Simulation summary

MACE-MPA-0 (machine-learned potential) run on NaCl-type HoAs (remark: without LO-TO splitting) finished: highest phonon wavenumber at q = 0 (without LO–TO splitting) = 156 cm-1
MACE-MPA-0 (machine-learned potential) run on Cd1 O7 Zn6 in Imm2 (remark: without LO-TO splitting) finished: highest phonon wavenumber at q = 0 (without LO–TO splitting) = 514 cm-1
MACE-MPA-0 (machine-learned potential) run on Sr2ZrPbO6 in Amm2 (remark: without LO-TO splitting) finished: highest phonon wavenumber at q = 0 (without LO–TO splitting) = 687 cm-1
MACE-MPA-0+D3(BJ) (machine-learned potential) run on Cd2 I6 Pb1 in R3m (remark: without LO-TO splitting) finished: highest phonon wavenumber at q = 0 (without LO–TO splitting) = 143 cm-1
LDA run on Pb2 Se1 Te1 in R-3m, +2% biaxial strain in the (0001) plane (remark: without LO-TO splitting) finished: highest phonon wavenumber at q = 0 (without LO–TO splitting) = 123 cm-1
r²SCAN run on filled skutterudite CeRu4P12 (remark: without LO-TO splitting) finished: highest phonon wavenumber at q = 0 (without LO–TO splitting) = 424 cm-1
GGA-PBEsol run on rock salt PbTe, at 1.5 GPa (remark: without LO-TO splitting) finished: highest phonon wavenumber at q = 0 (without LO–TO splitting) = 57 cm-1 [measured: PbTe (Fm-3m) at ambient pressure: highest zone-centre phonon 31.7 cm⁻¹ (a transverse optical mode, at 300 K)]
SevenNet-0 (machine-learned potential) run on Co4 Ge1 Si3 in R3, at 16 GPa (remark: without LO-TO splitting) finished: highest phonon wavenumber at q = 0 (without LO–TO splitting) = 459 cm-1
r²SCAN run on hexagonal VB2 (remark: without LO-TO splitting) finished: highest phonon wavenumber at q = 0 (without LO–TO splitting) = 927 cm-1
GGA-PBE run on Ni4 Y1 Zn1 in Cmmm (remark: without LO-TO splitting) finished: highest phonon wavenumber at q = 0 (without LO–TO splitting) = 297 cm-1
GGA-PBEsol run on SnGeSe2 in R-3m, +2.4% uniaxial strain along [11-20] (remark: without LO-TO splitting) finished: highest phonon wavenumber at q = 0 (without LO–TO splitting) = 154 cm-1
SevenNet-0 (machine-learned potential) run on F1 H1 Y1 in F-43m, on the lattice of ScHF (remark: without LO-TO splitting) finished: highest phonon wavenumber at q = 0 (without LO–TO splitting) = 412 cm-1
LDA run on SnO in Pmn21, -2% biaxial strain in the (010) plane (remark: without LO-TO splitting) finished: highest phonon wavenumber at q = 0 (without LO–TO splitting) = 472 cm-1
PET-OMat-S (machine-learned potential) run on Al1 Ta1 in P-6m2 (remark: without LO-TO splitting) finished: highest phonon wavenumber at q = 0 (without LO–TO splitting) = 357 cm-1
LDA run on rock salt MgS in Fm-3m, +1% biaxial strain in the (001) plane (remark: without LO-TO splitting) finished: highest phonon wavenumber at q = 0 (without LO–TO splitting) = 269 cm-1 [measured: unstrained MgS (Fm-3m): highest zone-centre phonon 240 cm⁻¹ (infrared spectroscopy)]
GGA-PBE run on Al4AsPSb2 in Pm (remark: without LO-TO splitting) finished: highest phonon wavenumber at q = 0 (without LO–TO splitting) = 394 cm-1
PET-OMat-S (machine-learned potential) run on B2 FeCo in Pm-3m (remark: without LO-TO splitting) finished: highest phonon wavenumber at q = 0 (without LO–TO splitting) = 240 cm-1
r²SCAN run on Cd1 Ge1 Te4 Tl2 in I-42m, +2% uniaxial strain along [001] (remark: without LO-TO splitting) finished: highest phonon wavenumber at q = 0 (without LO–TO splitting) = 220 cm-1
revPBE run on PbGe3O8 in Cmmm (remark: without LO-TO splitting) finished: highest phonon wavenumber at q = 0 (without LO–TO splitting) = 717 cm-1
GGA-PBEsol run on Al1 In2 P1 Sb2 in I-4m2 (remark: without LO-TO splitting) finished: highest phonon wavenumber at q = 0 (without LO–TO splitting) = 326 cm-1
WC run on rutile (TiO2), +1.5% biaxial strain in the (001) plane (remark: without LO-TO splitting) finished: highest phonon wavenumber at q = 0 (without LO–TO splitting) = 777 cm-1 [measured: unstrained TiO2 (rutile, P42/mnm): highest zone-centre phonon 826 cm⁻¹ (Raman-active B2g mode)]
r²SCAN run on Al2PSb in R3m, at 4 GPa (remark: without LO-TO splitting) finished: highest phonon wavenumber at q = 0 (without LO–TO splitting) = 446 cm-1
GGA-PBE run on C2 Si1 Ti1 in P3m1, -3% uniaxial strain along [0001] (remark: without LO-TO splitting) finished: highest phonon wavenumber at q = 0 (without LO–TO splitting) = 812 cm-1
rev-vdW-DF2 run on O1 S1 W1 in P-6m2 (remark: without LO-TO splitting) finished: highest phonon wavenumber at q = 0 (without LO–TO splitting) = 676 cm-1